Mo incorporated on the Ti sublattice (Mo_Ti) (14-fold site) in Ti6BSb2 in P-62m, no. 189 (sublattice concentration 1/18) was studied in GGA-PBEsol, where its density of states within about 0.4 eV of the Fermi level equals 0.810 states/eV per atom. SrAgVTe3 in P2_1/m, no. 11 was studied in PET-OMat-S (machine-learned potential), where its energy of formation equals -0.7 eV/atom. Within GGA-PBEsol, the (10-10) surface of MnNi3Ga2 in P-3m1 (14.0 Å film) is found to have a mean distance to the nearest neighbour of 2.415 Å, a distance between the film's outermost nuclei of 12.75 Å and a shortest distance between two atoms of 2.317 Å. MgTaRuIr in F-43m, no. 216 was studied in PET-OMAD-S (machine-learned potential), where its volume equals 15 Å³/atom. Within GGA-PBEsol, Ba2Au3AgGa4 in P-4m2, no. 115 is found to have a density of states within about 0.4 eV of the Fermi level of 0.538 states/eV per atom. Within r2SCAN+D3(BJ), a two-dimensional structure of LiH2N in C2/c, no. 15 (2-layer) is found to have a mean electron mass of 0.60 m_e. Within HSE06, a (1 1 0)-oriented surface of MgY2Au in P4/mmm, no. 123 (film 7.8 angstroms in thickness) is found to have a density of states within about 0.2 eV of the Fermi level of 0.738 states/eV per atom. A (1 0 0)-oriented surface of zirconium(IV) sulfide in P2_1/m, no. 11 (film 4.8 angstroms in thickness) was studied in r²SCAN, where its ionization energy equals 6.2 eV. When ZrS2 (P-3m1) is measured, the ionisation energy is 6.9 eV (single crystal, (001) face, photoemission threshold).